Simulation summary

PdNi$_{3}$ in No. 12, under uniaxial strain of +0.8% in the [001] direction by revPBE => density of states within about 0.2 eV of the Fermi level 1.675 states/eV per atom, spin polarisation near the Fermi level -80.33 %, largest spin moment on one atom 0.747 μB
BaAlSi in No. 187 by r2SCAN meta-GGA => density of states within about 0.2 eV of the Fermi level 0.466 states/eV per atom, mean Fermi velocity 4.892 10⁵ m/s
YCd$_{3}$ in No. 225, at 2 GPa by DFT (PBEsol) => density of states within about 0.2 eV of the Fermi level 0.314 states/eV per atom, mean Fermi velocity 8.485 10⁵ m/s
Sc2Ta2GaAs in F222 by DFT-LDA (remark: doubtful) => density of states within about 0.2 eV of the Fermi level 0.416 states/eV per atom
C40 vanadium disilicide by DFT (PBE) => density of states within about 0.2 eV of the Fermi level 0.587 states/eV per atom, shear modulus (Hill average) 148.4 GPa, Young's modulus (Hill average) 347.0 GPa, elastic constant C11 366.3 GPa, elastic constant C12 56.18 GPa, elastic constant C13 74.52 GPa [experiment: shear modulus = 147.9 GPa (single crystal, Hill average of measured single-crystal elastic constants), Young's modulus = 342.6 GPa (single crystal, Hill average of measured single-crystal elastic constants), C11 = 357.8 GPa (experimental value quoted from Chu et al. 1996), C12 = 50.6 GPa (experimental value quoted from Chu et al. 1996), C13 = 68.1 GPa (experimental value quoted from Chu et al. 1996)]
PbSiGe$_{2}$ in No. 160 by LDA+SOC => density of states within about 0.2 eV of the Fermi level 0.140 states/eV per atom
V$_{3}$Sb$_{2}$ in No. 166 by DFT-LDA => density of states within about 0.2 eV of the Fermi level 0.870 states/eV per atom
CaCdSn2 in P4/mmm, +2.4% biaxial strain in the (001) plane, other dimensions held by RPBE => density of states within about 0.2 eV of the Fermi level 0.416 states/eV per atom
Ti2SiGe3 in C2, -0.5% uniaxial strain along [001] by SCAN => density of states within about 0.2 eV of the Fermi level 0.339 states/eV per atom
Hf1 O6 Pb2 Ru1 in P4/mmm by DFT (PBEsol) (remark: doubtful) => density of states within about 0.2 eV of the Fermi level 0.350 states/eV per atom, spin polarisation near the Fermi level 0.29 %, largest spin moment on one atom 0.711 μB
MgZnCu in No. 74, under uniaxial strain of +2.4% in the [100] direction by r2SCAN meta-GGA => density of states within about 0.2 eV of the Fermi level 0.222 states/eV per atom
L12 MnNi$_{3}$ by r2SCAN+rVV10 => density of states within about 0.2 eV of the Fermi level 0.466 states/eV per atom, spin polarisation near the Fermi level -25.02 %, largest spin moment on one atom 3.554 μB [experiment: ordered moment = 3.2 μB (for Mn, ordered alloy)]
TaCrN$_{2}$ in No. 123 by r2SCAN meta-GGA => density of states within about 0.2 eV of the Fermi level 0.361 states/eV per atom, mean Fermi velocity 6.934 10⁵ m/s, spin polarisation near the Fermi level 22.99 %, largest spin moment on one atom 2.801 μB
Mn$_{2}$CoNi in No. 10, biaxially strained by -2.4% in the (001) plane by DFT (PBEsol) => density of states within about 0.2 eV of the Fermi level 1.513 states/eV per atom, mean Fermi velocity 2.755 10⁵ m/s, energy relative to the unstrained cell 26.31 meV/atom, mean in-plane stress, positive in tension -18.27 GPa
La$_{2}$CrVO$_{6}$ in No. 148 by PBEsol+U (remark: not the ground state) => density of states within about 0.2 eV of the Fermi level 0.472 states/eV per atom, spin polarisation near the Fermi level 100 %, largest spin moment on one atom 2.875 μB
Ta$_{3}$Al$_{5}$ in No. 123 by DFT-LDA => density of states within about 0.2 eV of the Fermi level 0.458 states/eV per atom
hexagonal molybdenum monophosphide, -2.25% (0001) biaxial strain, out-of-plane dimension fixed by DFT-LDA => density of states within about 0.2 eV of the Fermi level 0.336 states/eV per atom, mean Fermi velocity 7.001 10⁵ m/s, energy relative to the unstrained cell 24.37 meV/atom, mean in-plane stress, positive in tension -12.93 GPa
LaIn$_{3}$ in No. 221 by vdW-DF-cx => density of states within about 0.2 eV of the Fermi level 0.527 states/eV per atom, mean Fermi velocity 5.941 10⁵ m/s
Ti$_{3}$V$_{3}$GeSi$_{2}$ in No. 174, lattice fixed to that of Ti$_{3}$Co$_{3}$GeSi$_{2}$ by DFT (PBEsol) => density of states within about 0.2 eV of the Fermi level 0.888 states/eV per atom
WGeSi in No. 107 by DFT (PBEsol) => density of states within about 0.2 eV of the Fermi level 0.158 states/eV per atom, mean Fermi velocity 5.013 10⁵ m/s
WReS$_{2}$Se$_{2}$ in No. 187 by DFT (PBEsol) => density of states within about 0.2 eV of the Fermi level 0.372 states/eV per atom
Cu$_{2}$PbSnS$_{5}$ in No. 156, at 1 GPa by rSCAN => density of states within about 0.2 eV of the Fermi level 0.661 states/eV per atom
Mn$_{2}$CoNiSb$_{2}$ in No. 160 by DFT (PBEsol) => density of states within about 0.2 eV of the Fermi level 0.358 states/eV per atom, spin polarisation near the Fermi level 96.54 %, largest spin moment on one atom 3.394 μB
FeB-type HfSi in Pnma by r2SCAN meta-GGA => density of states within about 0.2 eV of the Fermi level 0.200 states/eV per atom
omega-phase titanium, at 2 GPa by rev-vdW-DF2 (remark: doubtful: the average over energy may be far from the value at the Fermi level itself, and can even change the other way) => density of states within about 0.2 eV of the Fermi level 0.983 states/eV per atom
NbAg in No. 65 by LDA (VWN) => density of states within about 0.2 eV of the Fermi level 0.771 states/eV per atom, mean Fermi velocity 5.286 10⁵ m/s
MnS2 in Pnnm, +0.75% uniaxial strain along [100] by r2SCAN meta-GGA => density of states within about 0.2 eV of the Fermi level 0.202 states/eV per atom, largest spin moment on one atom 1.469 μB [experiment: unstrained MnS2 (Pa-3): ordered moment = 5 μB (for Mn, 4.2 K)]
NbMoN2 in P-6m2, at 10 GPa by DFT (PBE) => density of states within about 0.2 eV of the Fermi level 0.439 states/eV per atom, mean Fermi velocity 4.956 10⁵ m/s
europium dihydride in No. 225 by DFT (PBEsol) (remark: doubtful) => density of states within about 0.2 eV of the Fermi level 0.981 states/eV per atom, spin polarisation near the Fermi level 90.46 %
Fe2O3 in R-3c, -4.5% biaxial strain in the (0001) plane, other dimensions held by WC => density of states within about 0.2 eV of the Fermi level 0.694 states/eV per atom, spin polarisation near the Fermi level -99.54 %, largest spin moment on one atom 0.884 μB [experiment: unstrained Fe2O3 (hematite, R-3c): ordered moment = 4.9 μB (for Fe, bulk)]
nickel in No. 225 by r2SCAN meta-GGA => density of states within about 0.2 eV of the Fermi level 1.292 states/eV per atom, mean Fermi velocity 3.390 10⁵ m/s, spin polarisation near the Fermi level -77.93 %, largest spin moment on one atom 0.777 μB, Drude plasma energy (mean over directions) 7.652 eV, resistivity times mean free path, ρλ (mean over directions) 4.571 10⁻¹⁶ Ω m² [experiment: ordered moment = 0.62 μB (for Ni, neutron scattering), plasma energy = 4.9 eV; Ni (Fm-3m): product of resistivity and mean free path = 18.3 10⁻¹⁶ Ω m² (film, 295 K, by Fuchs' model, Fuchs-Sondheimer fit of resistivity against thickness)]
lead(II) hydride in No. 225 by DFT (PBE) (remark: doubtful) => density of states within about 0.2 eV of the Fermi level 0.127 states/eV per atom